Compound, Space group, Case, Method, Remark, Result, experimental value
RuRh2PtAl4, P4mm, -, DFT (PBEsol), -, average DOS within approximately ±0.4 eV of the Fermi level 0.278 states/eV per atom, -
InGaAl2N4, P3m1, "Zn substituting for Ga, 1 in 4", PBEsol+D3, doubtful, net magnetic moment of the simulation cell (spin only) 0.043 μ_B; maximum site-projected spin moment 0.005 μ_B, -
CoAl₂O₄ spinel, -, -, HSE06 hybrid DFT, -, computed widest DOS gap near the Fermi level EF 5.093 eV; computed E_gap (HOMO-LUMO) 5.093 eV; maximum site-projected spin moment 2.502 μ_B, "ordered moment 1.9 μB (spinel, for Co, collinear, along [001]); CoAl2O4 (Fd-3m): band gap 3.9 eV (powder, nanostructure, diffuse reflectance)"
hafnium zirconium titanium oxide (Hf₂ZrTiO₈), C222, "nitrogen on the oxygen site (N_O) (next to 1 Hf, 1 Ti and 1 Zr), 1 of 32 replaced", r2SCAN meta-GGA, doubtful: it includes the strain energy of another functional's geometry, substitutional energy 5.30 eV, -
niobium selenide (NbSe₂), R3̄m, -, optB88-vdW, -, ΔEf -0.83 eV/atom, -
SiS₂, P4₂/nmc, "free-standing 2D crystal, 3 layers thick", PBE+D3(BJ), -, energy of cleavage 0.32 J/m2, -
ZrGeO₄, P2₁/c, -, MACE-MPA-0 (machine-learned potential), -, θD from the mean sound velocity 629.1 K, -
ruthenium silicide (Ru₂Si), Pnma, "(1 0 0) facet, 5.2 Å thick film", r2SCAN meta-GGA, -, average nearest-neighbour interatomic distance 2.429 Å; height difference between the highest and lowest nuclei in the film 4.271 Å; min. internuclear distance 2.358 Å, -
InGaSeTe, P3m1, "free-standing 2D crystal, 3 layers thick", r2SCAN meta-GGA, doubtful, IP 5.58 eV, -
Heusler Co₂FeGe(1 1 0) slab, Fm3̄m, 4.0 Å thick film, DFT (PBEsol), -, surface formation energy 1.98 J/m2, -
Pt5NiSi3, Amm2, "(010) surface, 22.5 Å film", PET-OMat-S (machine-learned potential), -, surface formation energy 1.37 J/m2, -
Ge₅Si₂C(112̄0) slab, P3m1, 3.8 Å thick film, PET-OMAD-S (machine-learned potential), -, surface formation energy 0.78 J/m2, -
Ti3SeS2, P-6m2, "Mn substituting for Ti (next to 3 S and 3 Se), 1 in 12", MACE-MPA-0 (machine-learned potential), -, substitutional energy 1.96 eV, -
wurtzite GaN(101̄0) slab, -, 5.5 Å thick film, r2SCAN meta-GGA, doubtful: it includes the strain energy of another functional's geometry, surface formation energy 1.92 J/m2, -
YInSSe₂, -, free-standing 2D crystal, WC, doubtful, IP 6.78 eV, -
cuprite-type Au₂O, -, "neutral gold vacancy defect (Vac_Au), simulation box of 24 atoms", DFT-LDA, -, computed E_gap (HOMO-LUMO) 0.000 eV, -